DFT results

DFT-LDA run on beta-SrCN2 (space group R-3m) finished: cell volume per atom = 16.4 Å³ per atom; vs measured: volume = 17.12 Å³/atom (293 K, diffraction)
HSE run on VIr (space group #11) (remark: doubtful: it includes the strain energy of another functional's geometry) finished: E_form = -0.55 eV atom⁻¹
GGA-PBEsol run on ordered GeSe₀.₂₅Te₀.₇₅ (space group #123) finished: cell volume per atom = 24.8 Å³ per atom
BLYP run on ZrIr₂Zn (space group #123) finished: cell volume per atom = 16.7 Å³ per atom
Stillinger-Weber (force field) run on Cd₂ZnS₃ (space group #156) (remark: without LO-TO splitting) finished: highest Γ-point phonon frequency = 443 cm-1
HSE12 run on Mg2Pd3Zn (space group P4/mmm) (remark: without LO-TO splitting) finished: highest Γ-point phonon frequency = 296 cm-1
GGA-PBEsol run on Ti₆VMoC₄ (space group #160) finished: lowest optical phonon frequency at Γ (imaginary shown as negative) = 188.8 cm-1, phonon-limited basal-plane resistivity at room temperature = 57.67 μΩ-cm, ρc (phonon-limited, 300 K) = 70.55 μΩ-cm, dimensionless electron–phonon coupling λel-ph = 0.509, electron mean free path at room temperature = 2.691 nm
GGA-PBEsol run on PbRuTeO₆ (space group #149), under biaxial strain of +2% in the (0001) plane finished: largest atomic spin magnetic moment = 1.193 μB, energy relative to the unstrained structure = 9.052 meV atom⁻¹, avg. in-plane stress (+ = tension) = 5.086 GPa
AM05 run on tetragonal manganese mononitride, uniaxially strained by -1.5% along [110] finished: electronic density of states near the Fermi level (within about 0.4 eV) = 0.463 states/eV per atom, largest atomic spin magnetic moment = 3.123 μB; vs measured: unstrained MnN (theta-MnN, tetragonally distorted NaCl type, I4/mmm): ordered moment = 3.3 μB (for Mn, 300 K, neutron powder diffraction)
rev-vdW-DF2 run on Y₂ZrInN (space group #123) finished: electronic density of states near the Fermi level (within about 0.2 eV) = 0.603 states/eV per atom
r²SCAN run on In₄GaAlNP₅ (space group #8) finished: E_form = -0.29 eV atom⁻¹
GGA-PBEsol run on Mg₂HgZn₂Se₅ (space group #160), uniaxially strained by +2% along [112̄0] finished: energy relative to the unstrained structure = 1.576 meV atom⁻¹, σ_uniaxial (tensile > 0) = 1.002 GPa